{"formula": "MgHf2Au3", "sg": "P4/mmm", "xc": "PET-OMat-S (machine-learned potential)", "minimum optical phonon frequency ω_min at the Γ point (imaginary modes negative) [cm-1]": 47.33}
{"formula": "Mg2Cd3S2Se3", "sg": "R3m", "case": "on the lattice of Mg2Zn3S2Se3", "xc": "r²SCAN", "remark": "without LO-TO splitting", "ω_max(Γ) [cm-1]": 432}
{"formula": "La2PtSi3", "sg": "C2", "xc": "OFR2", "density of electronic states g(E) within roughly 0.4 eV on either side of the Fermi level [states/eV per atom]": 0.477}
{"formula": "CaMg2H6", "sg": "P4/mmm", "xc": "PBEsol", "C13 [GPa]": 30.75, "C33 [GPa]": 95.42, "C44 [GPa]": 15.04, "ν (Hill average)": 0.272, "aggregate compressional wave velocity V_P [km s⁻¹]": 7.168, "transverse wave speed c_T in a polycrystalline solid [km s⁻¹]": 4.013}
{"formula": "chalcopyrite AgInSe2", "xc": "LDA", "calculated energy gap [eV]": 0.00, "measured": "band gap 1.18 eV"}
{"formula": "Mg3Zn3S4Se2", "sg": "P3m1", "xc": "PET-MAD-S 1.6 (machine-learned potential)", "volume [Å3/atom]": 22.2}
{"formula": "Cs3ClBr2", "sg": "P-3m1", "xc": "HSE06", "formation energy per atom [eV per atom]": -2.00}
{"formula": "CsRbLi4BiSb", "sg": "Pmm2", "case": "4 GPa", "xc": "PBEsol", "minimum optical phonon frequency ω_min at the Γ point (imaginary modes negative) [cm-1]": 47.18}
{"formula": "Ba2CN2Cl2", "sg": "C2/m", "case": "at the lattice parameters of Sr2CN2Cl2", "xc": "HSE06+BSE", "exciton binding energy (lowest direct state) [eV]": 1.115, "energy of the first bright exciton [eV]": 4.801, "RI at 589 nm (incl. excitons)": 1.983}
{"formula": "rhombohedral NiF3", "sg": "R-3c", "xc": "MACE-MPA-0 (machine-learned potential)", "minimum optical phonon frequency ω_min at the Γ point (imaginary modes negative) [cm-1]": 105.1}
{"formula": "ScInW2O8", "sg": "P-3m1", "xc": "PET-MAD-S 1.6 (machine-learned potential)", "remark": "without LO-TO splitting", "ω_max(Γ) [cm-1]": 978}
{"formula": "ZrCo2P2", "sg": "P-3m1", "case": "4.5 GPa", "xc": "WC", "calculated energy gap [eV]": 0.00}
{"formula": "NbNiRhAl3", "sg": "I4/mmm", "xc": "PET-OMat-S (machine-learned potential)", "volume [Å3/atom]": 14.2}
{"formula": "MgO2", "sg": "Pa-3", "case": "[001] axis strained by +3%, remaining dimensions unchanged", "xc": "HSE06", "avg. NN distance r_NN [angstrom]": 1.673, "shortest Mg–X distance (X in the first shell) [angstrom]": 2.088, "longest center-to-vertex distance in the Mg coordination polyhedron [angstrom]": 2.138}
{"formula": "ordered HgS0.5Se0.5", "sg": "I-42d", "xc": "PBEsol", "C44 [GPa]": 23.27, "ν (Hill average)": 0.376, "aggregate compressional wave velocity V_P [km s⁻¹]": 3.103, "transverse wave speed c_T in a polycrystalline solid [km s⁻¹]": 1.382, "θ_D^el [K]": 154.7}
{"formula": "Fr2RbH3", "sg": "I4/mmm", "xc": "r2SCAN+D3(BJ)-ATM", "static dielectric constant": 9.8}
{"formula": "VPtAl2", "sg": "P4/mmm", "xc": "PBEsol", "ρ(300 K) [μΩ-cm]": 16.0}
{"formula": "BaAs2", "sg": "P21/m", "xc": "AM05", "volume [Å3/atom]": 28.6, "measured": "BaAs2 (Pc): volume 28.99 Å³/atom (diffraction)"}
{"formula": "CsO3I", "sg": "R3m", "xc": "PBEsol", "remark": "without LO-TO splitting", "ω_max(Γ) [cm-1]": 725}
{"formula": "L12 ZnPt3", "sg": "Pm-3m", "xc": "r²SCAN", "avg. NN distance r_NN [angstrom]": 2.754, "a [angstrom]": 3.895, "average distance from the Zn site to its 12 nearest neighbors [angstrom]": 2.754, "measured": "a = 3.893 Å (AuCu3 I type (L1_2))"}
{"formula": "Sr2Ag2PAs", "sg": "P-6m2", "case": "1 GPa", "xc": "r2SCAN0", "volume [Å3/atom]": 23.6}
{"formula": "MgCdHg2Te4", "sg": "P-42m", "xc": "r²SCAN", "directionally averaged hole effective mass (harmonic mean) [m₀]": 0.165, "highest phonon frequency at q = 0 for the cell used in the calculation [cm-1]": 244.2, "energy relative to the composition-weighted average of MgCd3Te4 and MgHg3Te4 in their P-43m forms [meV per atom]": 1.644}
{"formula": "Cs2CaZn2Se3S", "sg": "Cm", "xc": "r²SCAN", "calculated energy gap [eV]": 2.51}
{"formula": "ZrNiCuSi2", "sg": "I-4m2", "xc": "MACE-MPA-0 (machine-learned potential)", "bulk modulus K [GPa]": 147}